| Formula | Space group | Case | Functional | Remark | Result | experimental value |
|---|---|---|---|---|---|---|
| BaMgS2 | Pnma | (100) surface, 14.3 Å film | r²SCAN | - | calculated minimum vertical band gap 1.429 eV | - |
| CdHgO<sub>2</sub>(11-20) | R-3m, rhombohedral | 7.0 Å thick film | HSE | - | calculated minimum vertical band gap 2.448 eV | - |
| BaPdO<sub>3</sub>(10-10) | P6<sub>3</sub>mc, hexagonal | 4.9 Å thick film | HSE | - | calculated minimum vertical band gap 3.496 eV | - |
| polar orthorhombic HfO<sub>2</sub>(110) | Pca2<sub>1</sub>, orthorhombic | 10.9 Å thick film | HSE | - | calculated minimum vertical band gap 5.305 eV | bulk HfO2 (monoclinic, P21/c): smallest direct gap 5.61 eV (powder, 300 K, diffuse reflectance) |
| Zn<sub>2</sub>SeTe(110) | I-42d, tetragonal | 10.4 Å thick film | HSE | - | calculated minimum vertical band gap 2.632 eV | bulk ZnSe0.5Te0.5 (alloy, F-43m): band gap 2.12 eV |
| rutile-type SiO<sub>2</sub>(100) | - | 8.4 Å thick film | HSE06@PBE | - | calculated minimum vertical band gap 6.742 eV | bulk SiO2 (P42/mnm): optical gap 8.75 eV (single crystal, 290 K, optical absorption threshold) |
| KSnH | P2<sub>1</sub>/m, monoclinic | - | HSE | - | calculated minimum vertical band gap 0.866 eV | - |
| Ga<sub>4</sub>AlN<sub>2</sub>P<sub>3</sub>(11-20) | R3m, rhombohedral | 7.2 Å thick film | DFT-LDA | - | calculated minimum vertical band gap 1.079 eV | - |
| AgCuAl2Te4 | I-42m | (100) surface, 15.2 Å film | HSEsol | - | calculated minimum vertical band gap 1.289 eV | - |
| A-type Y<sub>2</sub>O<sub>3</sub>(10-11) | - | 16.6 Å thick film | r²SCAN+D3(BJ) | - | calculated minimum vertical band gap 0.877 eV | bulk Y2O3 (bixbyite, Ia-3): band gap 5.5 eV |
| scheelite-type ScVO4 | I41/a | (001) surface, 7.9 Å film | HISS | - | calculated minimum vertical band gap 4.882 eV | bulk ScVO4 (I41/amd): optical gap 3.49 eV (77 K, lowest band of the luminescence excitation spectrum) |
| GaAlAsSb(100) | Pmm2, orthorhombic | 10.5 Å thick film | r²SCAN | - | calculated minimum vertical band gap 1.006 eV | - |
| SrCuBiSe<sub>3</sub>(010) | P2<sub>1</sub>/m, monoclinic | 4.1 Å thick film | HISS+SOC | - | calculated minimum vertical band gap 2.200 eV | - |
| LiRhSe<sub>2</sub>(10-10) | P-3m1, trigonal | 13.0 Å thick film | HSE | - | calculated minimum vertical band gap 1.056 eV | - |
| NaTaBr6 | C2/m | sheet, 1 layer | SG4 | - | calculated minimum vertical band gap 2.015 eV | - |
| Ba<sub>2</sub>AuSb | Fm-3m, cubic | - | TASK | - | calculated minimum vertical band gap 1.754 eV | - |
| MgSnPAs | Cc | (010) surface, 8.5 Å film | HSE | - | calculated minimum vertical band gap 1.887 eV | - |
| Cs<sub>2</sub>TeCl<sub>4</sub>Br<sub>2</sub>(100) | I4/mmm, tetragonal | 7.5 Å thick film | HSE | - | calculated minimum vertical band gap 3.570 eV | - |
| AgInP<sub>2</sub>Se<sub>6</sub> | P-31c, trigonal | - | r²SCAN+rVV10 | - | calculated minimum vertical band gap 1.143 eV | - |
| CdZn<sub>4</sub>S<sub>2</sub>Se<sub>3</sub> | R3m, rhombohedral | - | r²SCAN+SOC | - | calculated minimum vertical band gap 1.640 eV | - |
| Cd<sub>5</sub>STe<sub>4</sub>(100) | I-4m2, tetragonal | 6.8 Å thick film | HSE12s | - | calculated minimum vertical band gap 1.952 eV | - |
| MgCdSSe(100) | Pmn2<sub>1</sub>, orthorhombic | 10.4 Å thick film | rev-vdW-DF2 | - | calculated minimum vertical band gap 2.113 eV | - |
| YAgSe<sub>2</sub>(100) | P-42<sub>1</sub>m, tetragonal | 16.6 Å thick film | TASK | - | calculated minimum vertical band gap 2.163 eV | - |
| Bi<sub>3</sub>AsSe<sub>3</sub> | P2<sub>1</sub>/m, monoclinic | - | HSE12s | - | calculated minimum vertical band gap 0.842 eV | - |
| Ga<sub>6</sub>Te<sub>5</sub>Se | Cm, monoclinic | - | rVV10 | - | calculated minimum vertical band gap 0.339 eV | - |
| BaTeS<sub>3</sub>(001) | Pnma, orthorhombic | 11.0 Å thick film | HSE | - | calculated minimum vertical band gap 2.967 eV | - |
| InAuAs<sub>2</sub>(010) | C2/m, monoclinic | 3.7 Å thick film | HSE | - | calculated minimum vertical band gap 0.671 eV | - |
| Ba<sub>2</sub>InPbP | P2<sub>1</sub>/m, monoclinic | - | r²SCAN | doubtful: the gap is so narrow that the bands may be crossed or inverted | calculated minimum vertical band gap 0.438 eV | - |
| CuSn<sub>2</sub>GaO<sub>4</sub> | C2/m, monoclinic | - | GGA-PBEsol | - | calculated minimum vertical band gap 1.224 eV | - |
| Cs5CuSb2 | R-3m | - | HSE03 | - | calculated minimum vertical band gap 1.663 eV | - |
| Cs4ZnAs2 | R-3m | - | HISS+SOC | - | calculated minimum vertical band gap 1.624 eV; m<sub>h</sub>* (harmonic average over directions) 1.314 m_e | - |
| SrPb<sub>2</sub>F<sub>6</sub> | Immm, orthorhombic | - | GGA-PBEsol | - | calculated minimum vertical band gap 4.733 eV | - |